{"formula": "Hg1 In4 P4 S1", "sg": "R3m", "xc": "r²SCAN+rVV10", "volume [Å3/atom]": 26}
{"formula": "ordered HgGeAs0.5P1.5", "sg": "C2", "xc": "DFT (r2SCAN)", "volume [Å3/atom]": 23}
{"formula": "AgBi2F12", "sg": "P-1", "experimental value": "volume = 15.20 Å³/atom (diffraction)", "xc": "r²SCAN+rVV10", "volume [Å3/atom]": 14}
{"formula": "Cu1 Ga1 S1 Te1", "sg": "I2_12_12_1", "xc": "DFT (r2SCAN)", "volume [Å3/atom]": 23}
{"formula": "O6 Pt1 Sr2 Ti1", "sg": "I4/m", "xc": "DFT (r2SCAN)", "volume [Å3/atom]": 12}
{"formula": "ordered Hg0.25Zn0.75O", "sg": "Pmn2_1", "xc": "DFT (r2SCAN)", "volume [Å3/atom]": 13}
{"formula": "spinel CuCr2Te4", "xc": "r²SCAN+rVV10", "volume [Å3/atom]": 25}
{"formula": "Al2 Mn1 S2 Se2", "sg": "C2", "xc": "DFT (r2SCAN)", "volume [Å3/atom]": 23}